First-principles data

Task: estimate the vdW-DF2 result for BaMn2Ge2 in I4/mmm (spins alternating (001) planes).
Answer: atomic volume 23.2 Å^3/atom

Q: What does DFT (LDA) give for W₆Si₃C₂N in No. 3 (-0.5% (001) biaxial strain)?
A: The near-Fermi-level density of states (DOS, window half-width ≈ 0.4 eV) is 0.485 states/eV per atom.

Q: What does r²SCAN+D4 give for C₂Cl₄N₃P in No. 63 (-0.75% (010) biaxial strain)?
A: The atomic volume is 19.2 Å^3/atom.

Q: What does DFT (PBEsol) give for In2GaAlN4 in P3m1?
A: The G_Hill is 71.78 GPa, the Hill-averaged Young's modulus is 187.1 GPa, the elastic stiffness coefficient c11 is 256.1 GPa, the elastic stiffness coefficient c12 is 108.0 GPa and the elastic stiffness coefficient c13 is 96.34 GPa.

Task: estimate the DFT (r2SCAN) result for Ir₂NiCuAl₂ in No. 99 (-1.2% uniaxial deformation along [110]).
Answer: near-Fermi-level density of states (DOS, window half-width ≈ 0.4 eV) 0.493 states/eV per atom, elastic strain energy 1.818 meV/atom and axial stress under uniaxial loading (tensile positive) -3.678 GPa

Q: What does PET-OMat-S (machine-learned potential) give for MgCoFe₂B in No. 123 (remark: without LO-TO splitting)?
A: The highest optical phonon frequency at Γ is 688 cm-1.

Q: What does DFT (PBEsol) give for V₅W₂Cr in No. 139 (pressurized to 3 GPa)?
A: The near-Fermi-level density of states (DOS, window half-width ≈ 0.2 eV) is 1.081 states/eV per atom.

Q: What does hybrid DFT (HSE06) give for Hf₂Zr₆ON in No. 225?
A: The calculated energy gap is 0.00 eV.

Task: estimate the PET-OMat-S (machine-learned potential) result for Pb₂FeMoO₆ in No. 123.
Answer: softest optical mode frequency at q = 0 (negative if unstable) -553.3 cm-1

Q: What does DFT (PBEsol) give for Co7Al2 in P-3m1 (spins ferromagnetic)?
A: The magnetization M is 1.07 μB/atom.

Q: What does DFT (r2SCAN) give for Mg₃Al₃Si₂TaO₁₄ in No. 150 (remark: doubtful)?
A: The directional harmonic mean hole mass ⟨1/mh*⟩⁻¹ is 5.123 m_e.

Task: estimate the DFT (PBEsol) result for Sn₅Ge₁₀C in No. 156.
Answer: enthalpy of formation 0.28 eV atom⁻¹

Task: estimate the PET-OMat-S (machine-learned potential) result for Pb₃AsClBr₂ in No. 123.
Answer: incompressibility 33 GPa

Task: estimate the EAM (force field) result for Ni₃PtCu₃ in No. 160.
Answer: incompressibility 146 GPa

Q: What does DFT (LDA) give for C₄H₂₀B₄I₂N₂O₆ in No. 2 (pressurized to 3 GPa)?
A: The calculated energy gap is 2.98 eV.

Q: What does DFT (PBEsol) give for CoAg₂Ni₆Cu₆ in No. 42?
A: The longest center-to-vertex distance in the Ag coordination polyhedron is 2.703 Å.

Task: estimate the GW (G0W0@r²SCAN) result for CH3F in P21/c (at 2 GPa) (remark: doubtful: the cells may differ in a second way, such as a distortion that only some of them made, so their differences needn't come from the stated change).
Answer: calculated energy gap 11.40 eV

Task: estimate the PET-OMat-S (machine-learned potential) result for MnAu₉Co₂ in No. 123.
Answer: atomic volume 16.8 Å^3/atom

Q: What does r²SCAN+D3(BJ) give for AgAlS₂ in No. 84?
A: The atomic volume is 25.7 Å^3/atom.
Experiment gives AgAlS2 (P3m1) a volume of 18.14 Å³/atom (diffraction).

Q: What does r²SCAN+D3(BJ) give for PbH3F2NOS in P-1 (at 0.5 GPa)?
A: The calculated Eg (direct) is 4.633 eV.

Task: estimate the HISS result for CaRuPb2O6 in R3 (R3 order with 43% unlike pairs).
Answer: largest atomic spin magnetic moment 1.831 Bohr magnetons

Q: What does PET-OMat-S (machine-learned potential) give for Ba₂IrAuIn₄ in No. 38 (remark: without LO-TO splitting)?
A: The highest optical phonon frequency at Γ is 138 cm-1.

Q: What does DFT (LDA) give for SrNi2O3 in Cmmm?
A: The near-Fermi-level density of states (DOS, window half-width ≈ 0.2 eV) is 0.692 states/eV per atom, the spin polarization P close to the Fermi level is -27.90 % and the largest atomic spin magnetic moment is 0.272 Bohr magnetons.

Task: estimate the PET-OMat-S+D3(BJ) (machine-learned potential) result for Rb2Na3Br5 in C2/m.
Answer: G_Hill 8.82 GPa, Hill-averaged Young's modulus 22.61 GPa, polycrystalline Poisson's ratio ν (Hill average) 0.282, polycrystalline longitudinal sound velocity 2.957 km/s, isotropic aggregate VS 1.630 km/s and Debye temperature (elastic) 170.4 K

Task: estimate the DFT (LDA) result for BiSbTe₃ in No. 9.
Answer: calculated energy gap 0.00 eV

Q: What does DFT (r2SCAN) give for RuTi₂O₆ in No. 149?
A: The lattice parameter a is 4.928 Å, the lattice parameter c is 4.423 Å, the calculated density is 5.228 g/cc, the avg. NN distance rNN is 1.969 Å, the d_min(Ru–first shell) is 1.985 Å and the longest center-to-vertex distance in the Ru coordination polyhedron is 1.985 Å.

Q: What does GW (G0W0@r²SCAN) give for C10H12N2 in P21/c (at 2 GPa)?
A: The calculated energy gap is 6.15 eV.

Q: What does rev-vdW-DF2 give for Ni₅SnS₂ in No. 139?
A: The near-Fermi-level density of states (DOS, window half-width ≈ 0.2 eV) is 0.690 states/eV per atom.

Task: estimate the DFT (r2SCAN) result for Y₃Sc₂SiTe₅ in No. 12 (-0.8% (010) biaxial strain).
Answer: near-Fermi-level density of states (DOS, window half-width ≈ 0.4 eV) 0.293 states/eV per atom, elastic strain energy 1.615 meV/atom and average in-plane normal stress (+ tensile, − compressive) -1.144 GPa

Q: What does DFT (r2SCAN) give for U2NiZnSn2 in P-6m2 (+2% biaxial strain in the (0001) plane)?
A: The near-Fermi-level density of states (DOS, window half-width ≈ 0.2 eV) is 0.797 states/eV per atom, the spin polarization P close to the Fermi level is 40.33 %, the largest atomic spin magnetic moment is 2.913 Bohr magnetons, the elastic strain energy is 7.628 meV/atom and the average in-plane normal stress (+ tensile, − compressive) is 3.198 GPa.

Q: What does DFT (PBEsol) give for 21H-SiC in No. 156 (+3% (0001) biaxial strain) (remark: without LO-TO splitting)?
A: The highest optical phonon frequency at Γ is 922 cm-1.
Experiment gives unstrained SiC (3-layer polytype, F-43m) a highest zone-centre phonon of 795 cm⁻¹ (Raman).

Task: estimate the MEAM (force field) result for fcc Fe.
Answer: atomic volume 11.8 Å^3/atom
Experiment gives it a volume of 11.58 Å³/atom (diffraction).